{"formula": "ordered BiOCl₀.₇₅Br₀.₂₅", "sg": "Amm2", "case": "freestanding sheet, 1 layer", "xc": "PBE+D3(BJ)", "mean distance to the nearest neighbour [Å]": 2.580, "height between the outermost atoms [Å]": 5.579, "lattice constant a [Å]": 3.876, "lattice constant b [Å]": 7.747}
{"formula": "Al₂CoNi(0 0 1) surface", "sg": "P2₁", "case": "9.1 Å film", "xc": "GGA-PBEsol", "density of states within about 0.2 eV of the Fermi level [states/eV per atom]": 0.629}
{"formula": "ordered PtGe₀.₅Si₀.₅(1 0 0) surface", "sg": "Pmn2₁", "case": "9.1 Å film", "xc": "AM05", "remark": "doubtful: it includes the strain energy of another functional's geometry", "surface energy [J/m2]": 1.42}
{"formula": "GaInNSb(11-20) surface", "sg": "R3m", "case": "7.8 Å film", "xc": "PET-MAD-S 1.6 (machine-learned potential)", "surface energy [J/m2]": 0.33}
{"formula": "ordered GaSe₀.₆₂₅Te₀.₃₇₅", "case": "freestanding sheet", "xc": "MS2", "remark": "doubtful", "electron affinity [eV]": 3.78}
{"formula": "In3Ga2AlP6", "sg": "P3m1", "case": "neutral Al-on-In antisite (site 3 of 3), 36-atom cell, from the pure elements", "xc": "GGA-PBE", "remark": "doubtful: it includes the strain energy of another functional's geometry", "defect formation energy [eV]": -1.13}
{"formula": "rock-salt yttrium nitride(1 1 0) surface", "case": "8.7 Å film", "xc": "GGA-PBE", "mean distance to the nearest neighbour [Å]": 2.331, "distance between the film's outermost nuclei [Å]": 6.710, "shortest distance between two atoms [Å]": 2.290}
{"formula": "NbSSe", "sg": "P-3m1", "xc": "optB86b-vdW", "remark": "doubtful", "density of states within about 0.4 eV of the Fermi level [states/eV per atom]": 0.687}
{"formula": "L12 Fe₃Ge", "xc": "GGA-PBEsol", "volume [Å³/atom]": 11.6, "experimental value": "Fe3Ge (P63/mmc): volume = 12.21 Å³/atom (diffraction)"}
{"formula": "Nb4CrN5", "sg": "I4/mmm", "case": "(110) surface, 8.6 Å film", "xc": "r²SCAN", "remark": "not the ground state; doubtful: it includes the strain energy of another functional's geometry", "surface energy [J/m2]": 1.25}
{"formula": "Cd6S5Te", "sg": "P3m1", "xc": "HSE06+D3(BJ)", "theoretical widest gap near the Fermi level [eV]": 0.686, "theoretical gap between filled and empty levels [eV]": 0.686}
{"formula": "CoNiSi₄(1 0 0) surface", "sg": "C2/m", "case": "6.2 Å film", "xc": "GGA-PBE", "surface energy [J/m2]": 1.24}
{"formula": "ordered NaBr₀.₅Cl₀.₅(1 1 0) surface", "sg": "P4/mmm", "case": "8.7 Å film", "xc": "PBE+D3(BJ)", "electron affinity [eV]": 1.87}
{"formula": "zirconium carbide", "case": "film with its surfaces parallel to the (110) planes, about 8 Å thick, with Hf for the outermost Zr", "xc": "r2SCAN+SOC", "work function [eV]": 3.72}
{"formula": "Fe₃Ni₂(0001) surface", "sg": "R-3m", "case": "8.1 Å film", "xc": "WC", "surface energy [J/m2]": 2.90}
{"formula": "SnSb2Te4", "sg": "R-3m", "case": "sheet, 1 layer", "xc": "r²SCAN", "theoretical smallest direct gap [eV]": 0.854}